First-principles data

B33 ZrNi, (110) face, slab thickness = 9.4 Å / PBE / electron work function: 2.95 eV
Janus SnSSe / PBE0@PBE / computed band-gap energy: 2.09 eV [experimental value: SnSSe (alloy, P-3m1): band gap 1.59 eV (nanostructure, diffuse reflectance)]
Zr2CN (P-3m1, no. 164), P incorporated on the C sublattice (site 2 of 2), on 1 of 9 sublattice sites / PBE / average DOS within approximately ±0.4 eV of the Fermi level: 0.266 states/eV per atom
In2Al5AsSb6 (P1, no. 1), Ga incorporated on the Al sublattice (site 4 of 5), on 1 of 10 sublattice sites / PBEsol / length of lattice vector a: 4.376 Å / b-axis lattice constant: 9.763 Å / lattice constant c: 10.69 Å / average distance from the dopant site to its 4 nearest neighbors: 2.650 Å / atomic volume change ΔΩ/Ω0: -0.139 %
ordered Ge1.5Si1.5N4 (C2, no. 5) / PBE / mean separation ⟨d⟩ between silicon and its 4 closest neighbors: 1.759 Å
PbGe (F-43m, no. 216), neutral Pb-site vacancy, 32-atom supercell / PBE (remark: doubtful) / average DOS within approximately ±0.4 eV of the Fermi level: 0.423 states/eV per atom
χ-WCo3 / PBE / magnetic moment per atom: 0.23 μB per atom
ordered Hf0.5Zr0.5N (P4/mmm, no. 123), (110) face, slab thickness = 9.1 Å / LDA / electron work function: 2.34 eV